DFT results

According to HSE06, a neutral vacant Sb site (site 3 of 3) in In<sub>6</sub>P<sub>2</sub>AsSb<sub>3</sub> (No. 6) (24 atoms per supercell, pure elements as reference) (remark: doubtful: it includes the strain energy of another functional's geometry) has a formation energy E<sub>f</sub> of 2.34 eV. According to PBEsol, a (11-20)-oriented Co<sub>3</sub>Cu<sub>4</sub> surface (No. 160) (6.2 Å thick layer) has a DOS within ~0.2 eV of E<sub>F</sub> of 0.791 states/eV per atom, a spin polarisation of the electronic states near the Fermi level of -59.05 % and a largest on-site spin moment of 1.851 Bohr magnetons. According to r2SCAN+D3(BJ), a 2D form of TiTe<sub>2</sub> (No. 166) (4-layer slab) has an energy of cleavage of 0.40 J/m2. According to HSE06, BaSr<sub>3</sub>Zr<sub>2</sub>S<sub>4</sub>Te<sub>4</sub> (No. 38) has a ΔH<sub>f</sub> of -1.84 eV/atom. At the SevenNet-l3i5 (machine-learned potential) level, TiIr (No. 63) shows an average volume per atom of 15.2 Å³ per atom. Experimentally, TiIr (P4/mmm) has a volume of 15.21 Å³/atom (diffraction). According to r2SCAN, FrTlCl<sub>3</sub> (No. 225) has a reciprocal of the direction-averaged inverse hole effective mass of 0.620 mₑ. According to r2SCAN+D3(BJ), a neutral Au interstitial in Au3In4 (C2/m) (28-atom cell) has a DOS within ~0.4 eV of E<sub>F</sub> of 0.328 states/eV per atom. At the r2SCAN+SOC level, Hf<sub>4</sub>Ti<sub>4</sub>C<sub>5</sub> (No. 160) shows a DOS within ~0.4 eV of E<sub>F</sub> of 0.435 states/eV per atom. At the r2SCAN level, Sr<sub>3</sub>HfFe<sub>2</sub>O<sub>9</sub> (No. 164) shows a ΔH<sub>f</sub> of -2.75 eV/atom. At the MS1 level, a neutral vacant Rh site in Rh<sub>2</sub>NiGa<sub>3</sub> (No. 123) (24-atom supercell) shows a DOS within ~0.4 eV of E<sub>F</sub> of 0.422 states/eV per atom. According to MACE-MPA-0 (machine-learned potential), Y<sub>3</sub>RhAg<sub>2</sub>Ga<sub>3</sub> (No. 189) has a B<sub>0</sub> of 77 GPa. At the vdW-DF level, a (010)-oriented CuGa<sub>2</sub>AsSe<sub>2</sub> surface (No. 36) (6.8 Å thick layer) shows an ionization energy of 5.16 eV. At the rMS-RPBEl level, Cl substituting for O (1-fold site) in BaSrS<sub>2</sub>O<sub>8</sub> (No. 164) (site fraction 1/24) (remark: doubtful: it includes the strain energy of another functional's geometry) shows a substitutional energy of 2.80 eV. At the PET-OMat-S (machine-learned potential) level, HfAlC<sub>2</sub> (No. 123) (remark: without LO-TO splitting) shows a top zone-centre optical mode of 688 cm^-1. According to HSE06, In substituting for Zn in stannite Cu<sub>2</sub>ZnGeSe<sub>4</sub> (No. 121) (site fraction 1/4) (remark: doubtful: it includes the strain energy of another functional's geometry) has a substitutional energy of 1.20 eV. According to rev-vdW-DF2, S substituting for Te (site 1 of 3) in HfTe<sub>3</sub> (No. 11) (site fraction 1/24) (remark: doubtful: it includes the strain energy of another functional's geometry) has a substitutional energy of -0.81 eV. At the r2SCAN level, a neutral Si vacancy (site 5 of 5) in Si5C (Cmc21) (60-atom cell) shows a DOS within ~0.4 eV of E<sub>F</sub> of 0.060 states/eV per atom. At the PBEsol level, the neutral H interstitial in K<sub>2</sub>NiBr<sub>5</sub> (No. 107) (32-atom supercell) shows a largest displacement of a host atom of 0.311 Å. According to r2SCAN, a neutral Au-on-Cu antisite in BaAuCu (P-6m2) (24-atom cell) (remark: doubtful) has a DOS within ~0.4 eV of E<sub>F</sub> of 0.391 states/eV per atom. At the PET-OMAD-S (machine-learned potential) level, Zr<sub>3</sub>Nb<sub>2</sub>MoN<sub>6</sub> (No. 187) shows an elastic modulus C<sub>44</sub> of 126.4 GPa and an isotropic Poisson ratio (VRH) of 0.288. At the HISS level, the (010) surface of Mg8Ag2In (Imm2) (7.1 Å film) shows a theoretical band gap of 0.00 eV. At the PBEsol level, Pt<sub>4</sub>Ni<sub>5</sub> (No. 139) shows a DOS within ~0.2 eV of E<sub>F</sub> of 1.646 states/eV per atom, a spin polarisation of the electronic states near the Fermi level of -52.51 %, a G<sub>VRH</sub> of 98.51 GPa, a Hill Young's modulus E<sub>H</sub> of 261.1 GPa, an elastic modulus C<sub>11</sub> of 400.8 GPa and an elastic modulus C<sub>12</sub> of 139.3 GPa. At the HSEsol level, a (010)-oriented Sn<sub>2</sub>Ge<sub>3</sub>S<sub>2</sub>Se<sub>3</sub> surface (No. 8) (7.9 Å thick layer) shows an ionization energy of 5.00 eV. According to r2SCAN+D3(BJ), Sb substituting for Sn in alpha-SnO (P4/nmm) (6.25% Sb) has a DOS within ~0.4 eV of E<sub>F</sub> of 0.073 states/eV per atom. At the MS0 level, a (11-20)-oriented Sc<sub>2</sub>PBi surface (No. 160) (7.4 Å thick layer) shows a DOS within ~0.2 eV of E<sub>F</sub> of 0.575 states/eV per atom. At the PBEsol level, a (100)-oriented Ba<sub>2</sub>SrCl<sub>6</sub> surface (No. 71) (10.1 Å thick layer) shows an E<sub>surf</sub> of 0.27 J/m2. At the rev-vdW-DF2 level, a sheet of TaMo4Se10 (P1) (2 layers) shows a work function Φ of 5.56 eV. According to GAM, C substituting for O (next to 5 Hf and 1 Zr) in Hf3ZrO (P1) (1 in 6) (remark: doubtful: it includes the strain energy of another functional's geometry) has a substitutional energy of 3.64 eV. At the HSE06 level, a (101)-oriented La<sub>3</sub>Ta<sub>2</sub>N<sub>6</sub> surface (No. 139) (4.0 Å thick layer) shows a work function Φ of 2.48 eV. According to r2SCAN, NaZnCdInS4 (Cm) has a B<sub>0</sub> of 48 GPa. At the r2SCAN level, a (100)-oriented InMnF<sub>3</sub> surface (No. 12) (16.2 Å thick layer) (remark: not the ground state) shows a largest on-site spin moment of 4.357 Bohr magnetons. According to HSE06, the (100) surface of Ag2ClBr (Fmm2) (16.8 Å film) has an ionization energy of 6.95 eV.